YBiSn<sub>2</sub>O<sub>7</sub> (Imma) by r2SCAN+rVV10 => cell volume per atom 13.1 A^3/atom
Mg<sub>3</sub>MnTe<sub>4</sub> (P-4m2) by r2SCANh => cell volume per atom 33.2 A^3/atom
α-PdBi<sub>2</sub> (C2/m) by r2SCAN+rVV10 => cell volume per atom 25.1 A^3/atom [observed: volume = 24.95 Å³/atom (diffraction)]
Ba5Pd2Au5 (C2/m) by r²SCAN => cell volume per atom 30.2 A^3/atom
CdI2-type GeTe<sub>2</sub> by r2SCAN+rVV10 => cell volume per atom 28.4 A^3/atom
ZrFeIr (Imma) by r²SCAN => cell volume per atom 15.9 A^3/atom
Fe3Co5 (P4/mmm) by r²SCAN => cell volume per atom 11.3 A^3/atom
Gd<sub>2</sub>Co<sub>5</sub>B<sub>4</sub> (Fmmm) by r²SCAN => cell volume per atom 11.3 A^3/atom
Ag2In2GeS6 (Cc) by r²SCAN => cell volume per atom 23.6 A^3/atom
LuSc(BO<sub>3</sub>)<sub>2</sub> (R-3) by r²SCAN => cell volume per atom 10.6 A^3/atom
B20 RuSi by HSE06 => cell volume per atom 12.8 A^3/atom
FeSiB (Cmcm), no spin by r²SCAN => cell volume per atom 9.3 A^3/atom
FeB-type HfSi by r²SCAN => cell volume per atom 16.9 A^3/atom [observed: volume = 16.97 Å³/atom (diffraction)]
Mn<sub>3</sub>Ru (P4/mmm) by r²SCAN => cell volume per atom 13.9 A^3/atom
stannite Cu<sub>2</sub>CdGeSe<sub>4</sub> (I-42m) by r²SCAN => cell volume per atom 23.1 A^3/atom
Ti(NO<sub>3</sub>)<sub>4</sub> (P2<sub>1</sub>/c) by HSE06+D3 => cell volume per atom 13.3 A^3/atom [observed: volume = 13.18 Å³/atom (diffraction)]
BaGa2B2O7 (Cmcm) by HSE06 => cell volume per atom 12.5 A^3/atom [observed: volume = 12.36 Å³/atom (diffraction)]
B2 ScRu (Pm-3m) by revTPSS => cell volume per atom 16.1 A^3/atom [observed: volume = 16.43 Å³/atom (diffraction)]
Lu5GeS5 (C2/m) by r²SCAN => cell volume per atom 22.3 A^3/atom
KNaTiO<sub>3</sub> (C2/c) by r2SCAN+rVV10 => cell volume per atom 14.0 A^3/atom
VW (Cmmm) by r²SCAN => cell volume per atom 14.6 A^3/atom
CsZnGaF<sub>6</sub> (Imma) by r2SCAN0 => cell volume per atom 15.0 A^3/atom
Ga<sub>2</sub>BP<sub>3</sub>O<sub>12</sub> (P6<sub>3</sub>/m) by r2SCANh => cell volume per atom 11.1 A^3/atom
La4GeTe3 (Cmmm) by PBEsol => cell volume per atom 32.0 A^3/atom